{"formula": "Al4AsSb3(11-20) slab", "sg": "R3m, rhombohedral", "case": "t_film = 10.7 Å", "xc": "PBE+D3(BJ)", "remark": "doubtful: it includes the strain energy of another functional's geometry", "γ_surf [J/m2]": 0.74}
{"formula": "TaNbC", "case": "(11-20) film, ca. 9 Å thick, outermost tantalum exchanged for hafnium", "xc": "PBEsol", "work function Φ [eV]": 3.31}
{"formula": "cuprite (cuprous oxide)", "expt.": "band gap 2.17 eV (cuprite)", "xc": "HSE06", "calculated largest spacing between adjacent energy levels near the Fermi level [eV]": 2.082, "calculated E_gap (HOMO-LUMO) [eV]": 2.082}
{"formula": "HfTiSe4(010) slab", "sg": "P21/m, monoclinic", "case": "t_film = 7.7 Å", "xc": "LDA", "remark": "doubtful: it includes the strain energy of another functional's geometry", "γ_surf [J/m2]": 0.72}